With PET-OMAD-S+D3(BJ) (machine-learned potential), we obtain for SrK₂H₂Br₂ in P4/mmm (at 4 GPa) a V/N of 24.5 Å³/atom.
With PBE+D3(BJ), we obtain for ZrCl4 in P2/c (remark: doubtful) a V/N of 27.2 Å³/atom. When ZrCl4 (P2/c) is measured, the volume is 27.82 Å³/atom (diffraction).
With DFT (PBEsol), we obtain for Nb₂Pd₃S₈ in Pbam a V/N of 19.9 Å³/atom.
With LAK, we obtain for RhHfGe in P6̄2m a V/N of 16.9 Å³/atom.
Calculations on Pt₃HfSi₄ in Pm (+1.6% uniaxial strain along [100]) with r2SCAN meta-GGA yield a V/N of 16.1 Å³/atom.
Calculations on AlBNP in P3m1 with DFT (PBE) yield a V/N of 11.6 Å³/atom.
With PET-OMat-S (machine-learned potential), we obtain for ordered In₀.₈Al₀.₂P in R3m (-3% biaxial strain in the (0001) plane) a V/N of 24.1 Å³/atom.
Calculations on BaSrHf2O6 in P4/mmm (P4/mmm order with 67% unlike pairs) with DFT (PBE) yield a V/N of 14.6 Å³/atom.
Calculations on NaCl-type HfC with optB88-vdW yield a V/N of 12.5 Å³/atom.
With DFT (PBEsol), we obtain for ordered Si₀.₅Ge₂.₅N₄ in Pm (-1% biaxial strain in the (010) plane) a V/N of 11.8 Å³/atom.
Calculations on ordered Sn₀.₅Ge₀.₅ in P6₃/mmc with r2SCAN meta-GGA yield a V/N of 24.3 Å³/atom.
With r2SCAN meta-GGA, we obtain for IrSr₂O₄ in I4/mmm a V/N of 14.0 Å³/atom. Experimentally, IrSr2O4 (I41/acd) has a volume of 13.89 Å³/atom (diffraction).
Calculations on FeLaO₃ in Imma with DFT-LDA yield a V/N of 10.8 Å³/atom. As measured, FeLaO3 (Pnma) has a volume of 12.14 Å³/atom (275 K, diffraction).
Calculations on ScAl3N4 in Pmm2 with DFT (PBE) yield a V/N of 11.6 Å³/atom.
With MACE-MPA-0 (machine-learned potential), we obtain for NiO in Fm-3m (+0.8% biaxial strain in the (110) plane) (remark: not the ground state) a V/N of 9.7 Å³/atom. In the lab, unstrained NiO (Fm-3m) shows a volume of 9.11 Å³/atom (diffraction).
With DFT-LDA, we obtain for CdBaPF in P4/nmm (+3% biaxial strain in the (001) plane) a V/N of 21.3 Å³/atom.
Calculations on Pb3Hf2TiO9 in P4/mmm (at 8 GPa) with MACE-MPA-0 (machine-learned potential) yield a V/N of 13.2 Å³/atom.
With PET-OMat-S+D3(BJ) (machine-learned potential), we obtain for ordered Sc₀.₅In₀.₂₅Al₀.₂₅N in R3̄m a V/N of 10.8 Å³/atom.
With DFT-LDA, we obtain for h-MgO (at 8 GPa) a V/N of 10.2 Å³/atom. Measurements on MgO (Fm-3m) at ambient pressure find a volume of 9.28 Å³/atom (77 K, diffraction).
Calculations on Ba2BiTaS6 in Fm-3m with MACE-MPA-0 (machine-learned potential) yield a V/N of 27.6 Å³/atom.
With DFT (PBE), we obtain for Sb in Pm-3m a V/N of 29.9 Å³/atom. In the lab, it shows a volume of 31.55 Å³/atom (diffraction).
Calculations on ordered Zr₀.₅Ti₀.₅Si₂ in F222 (-0.8% biaxial strain in the (010) plane) with optB86b-vdW yield a V/N of 15.2 Å³/atom.
Calculations on ordered PbS₀.₅Se₀.₅ in P4/nmm (-0.8% uniaxial strain along [001]) with CHGNet 0.3.0 (machine-learned potential) yield a V/N of 28.8 Å³/atom.
With rev-vdW-DF2, we obtain for PHF₂ in P2₁2₁2₁ (at 1.5 GPa) a V/N of 11.7 Å³/atom.
Calculations on c-BAs with DFT-LDA yield a V/N of 13.2 Å³/atom. In experiments on it, the volume is 13.63 Å³/atom (diffraction).
Calculations on Ga₅AlN₆ in P6̄m2 with PBE+D3(BJ) yield a V/N of 13.1 Å³/atom.
With PBE+U, we obtain for MnNa₂SiO₅ in P4/nmm a V/N of 12.0 Å³/atom.
With PBEsol+D3(BJ), we obtain for zinc blende Si₀.₅Ge₀.₅ (at 4 GPa) a V/N of 19.9 Å³/atom.
Calculations on TaHfN₂ in P6̄m2 with DFT (PBE) yield a V/N of 11.2 Å³/atom.
With PET-OMAD-S (machine-learned potential), we obtain for AgLiS in Pnma a V/N of 17.8 Å³/atom.
With DFT (PBE), we obtain for ordered Mg₀.₂₅Cd₀.₅Hg₀.₂₅Te in Amm2 a V/N of 35.9 Å³/atom.
Calculations on ordered W₀.₇₅Mo₀.₂₅O₃ in I4mm (at 2 GPa) with PET-MAD-S 1.6 (machine-learned potential) yield a V/N of 13.8 Å³/atom.